Calculations on Ba3V4O13 (C2/c) with r²SCAN, of the electrons alone, at long wavelengths yield a refractive index of 1.822 and a birefringence δ of 0.054. Calculations on Ag2HgSnTe3S (Cm) with r²SCAN+rVV10 (remark: with most of the surface rearranged) yield an equilibrium crystal shape (ECS) elongation of 1.04 and a flatness of the minimum-surface-energy crystal shape of 1.096. With HSE06 hybrid DFT, we obtain for monoclinic AgGeSiP3 (Cm, #8) a theoretical minimum direct energy gap of 0.41 eV, a volumetric mass density of 4.15 g/cm^3 and a formation energy with respect to competing phases of 32 meV/atom. Calculations on tetragonal GdTaO4 (I4_1/a, #88) with r2SCAN meta-GGA yield a wavenumber of the lowest optical phonon at the Γ point of 75 1/cm. With HSE06 hybrid DFT, we obtain for tetragonal CuIn2PS2 (I-4m2, #119) a theoretical minimum direct energy gap of 1.01 eV. With r2SCAN meta-GGA, we obtain for tetragonal Ba2AuScO4 (P4/mmm, #123) a net magnetization of 0.0 μ_B/atom. With the study of a defect (r²SCAN, against HSE06's band edges), we obtain for a Mn interstitial defect (Mn_i) in rhombohedral HgGa4Sb4Te (R3m, #160) a formation energy of the interstitial with the Fermi level at midgap, referenced to the pure element of 0.41 eV. With r2SCAN meta-GGA, we obtain for a (100) slab of tetragonal Ti7AgAl24 (P4/mmm, #123) a surface energy γ of 1.8 J m⁻². Calculations on trigonal Sc3Sb2S (P-3m1, #164) with r²SCAN, harmonic yield a lowest optical phonon frequency ω_opt(Γ) in r2SCAN (< 0 if imaginary) of 97 1/cm, a r2SCAN wavenumber of the highest optical mode at Γ excluding the non-analytical term of 275 1/cm, a lowest cell-doubling phonon frequency (r2SCAN, negative if imaginary) of 52 1/cm, a frequency of the most unstable phonon mode from r2SCAN (negative, or 0 if all modes are stable) of 0 1/cm, a highest lattice vibrational frequency from the r2SCAN meta-GGA of 278 1/cm and a mean vibrational frequency from the r²SCAN functional of 171 1/cm. In the lab, Ga2Te5 (I4/m) shows a smallest direct gap of 1.36 eV (film, optical absorption corrected for scattering). With HSE06 hybrid DFT, we obtain for tetragonal Ga2Te5 (I4/m, #87) a theoretical minimum direct energy gap of 1.70 eV. With r2SCAN meta-GGA, we obtain for the (001) surface of CaPd5Ge2 (I4/mmm) (slab: large) a ΔE_H* (r2SCAN) of -0.14 eV, a ΔE_S* (r2SCAN) of -0.052 eV and a r2SCAN adsorption energy of H relative to that of S of -0.09 eV. Calculations on cubic TlMgF3 (Pm-3m, #221) with HSE06 hybrid DFT yield a theoretical minimum direct energy gap of 5.40 eV, a bandgap calculated with spin–orbit coupling (SOC) of 5.07 eV, a volumetric mass density of 6.83 g/cm^3 and a formation energy with respect to competing phases of 16 meV/atom. Calculations on tetragonal ZrCuSn2 (P4/nmm, #129) with r2SCAN meta-GGA yield a volumetric mass density of 8.11 g/cm^3, a formation energy with respect to competing phases of -5 meV/atom, a cohesive energy per atom of 4.33 eV/atom and a density of states at the Fermi level of 0.48 per eV per atom. With r2SCAN meta-GGA, we obtain for cubic TaNb6Sb (Pm-3, #200) a volumetric mass density of 9.69 g/cm^3, a formation energy with respect to competing phases of -12 meV/atom, a cohesive energy per atom of 6.31 eV/atom and a density of states at the Fermi level of 0.44 per eV per atom. Calculations on hexagonal SrNi2Ge (P6_3/mmc, #194) with r²SCAN+rVV10 yield a modulus of rigidity of 38 GPa and an elastic modulus (E) of 98 GPa. With r²SCAN+rVV10, we obtain for a (101) slab of tetragonal Ag2BeSiTe4 (I-4, #82) a surface energy γ of 0.5 J m⁻². Calculations on a N-on-O substitution (N_O) in monoclinic SiO2 (Cm, #8) with r²SCAN, against HSE06's band edges yield a donor CTL below the CB minimum of 6.27 eV, a depth of the deepest energy level introduced by nitrogen of 3.54 eV and an acceptor CTL w.r.t. VBM of 3.87 eV. With r²SCAN+rVV10, we obtain for Ho5AsTe5 (C2/m) a lowest E_f (antisite pair) of 0.39 eV. With r²SCAN+D4, we obtain for tetragonal Cd5OS4 (I-4, #82) a modulus of rigidity of 16 GPa and an elastic modulus (E) of 46 GPa. With r²SCAN+rVV10, we obtain for monoclinic Cu2In2SeS3 (C2, #5) a net magnetization of 0.0 μ_B/atom. With BEEF-vdW, we obtain for orthorhombic GdCuGa2 (Cmcm, #63) a volumetric mass density of 7.94 g/cm^3, a formation energy with respect to competing phases of 19 meV/atom and a density of states at the Fermi level of 0.43 per eV per atom. Calculations on a (103) slab of tetragonal Cd4Te2SeS (I-42m, #121) with r²SCAN+rVV10 yield a surface energy γ of 0.6 J m⁻². Calculations on monoclinic SrSn3O2F10 (C2/m, #12) with r²SCAN+rVV10 yield a cell volume per atom of 14 A^3/atom. Calculations on Zn4Ti5SnO16 (P1) (no spin) with r²SCANh yield an E_f of -2.6 eV/atom.